{"compound": "rhombohedral ordered GaAs0.5Sb0.5", "space_group": "R3m", "method": "PBEsol", "DOS within ~0.4 eV of EF [states/eV per atom]": 0.045}
{"compound": "orthorhombic ordered Zr0.5Ti0.5Si", "space_group": "Pmn21", "system": "(100) surface, 5.6 Å film", "method": "PBE", "vacuum work function [eV]": 3.87}
{"compound": "zinc-blende ZnS", "space_group": "F-43m", "method": "HSE06@PBE", "computed largest energy gap near the Fermi level [eV]": 3.409, "computed energy separation between the highest filled and lowest empty states [eV]": 3.409, "experimental value": "band gap = 3.6 eV (sphalerite, at Γ)"}
{"compound": "orthorhombic SrCsCl3", "space_group": "Cmcm", "method": "PET-MAD-S 1.6 (machine-learned potential)", "isotropic shear modulus μ (Hill approximation) [GPa]": 8.76, "E_VRH [GPa]": 22.78, "Poisson's ratio (Voigt–Reuss–Hill average)": 0.300, "speed of sound (longitudinal, polycrystalline) [km s⁻¹]": 3.119, "transverse elastic wave velocity in the polycrystal [km s⁻¹]": 1.668, "elastic Debye temperature θD [K]": 170.4}
{"compound": "ThGe2", "space_group": "Cmmm", "method": "PBEsol", "atomic volume [Å³ per atom]": 22.7}
{"compound": "rhombohedral WSSe", "space_group": "R3m", "system": "freestanding sheet, 2 layers", "method": "GLLB-SC", "computed VBM–CBM gap [eV]": 1.51, "experimental value": "WSSe (R3m): optical gap = 1.77 eV (film, 1 layer, 295 K, micro-photoluminescence peak)"}
{"compound": "monoclinic SnVS4", "space_group": "P2/m", "system": "freestanding sheet, 3 layers", "method": "LDA", "vacuum work function [eV]": 6.17}
{"compound": "trigonal SnSi5Ge6", "space_group": "P3m1", "system": "neutral germanium vacancy (site 5 of 6), 36-atom cell", "method": "PBEsol", "remark": "doubtful", "cell spin magnetic moment [μ_B]": 0.115, "maximum spin magnetic moment on a single atom [μ_B]": 0.011}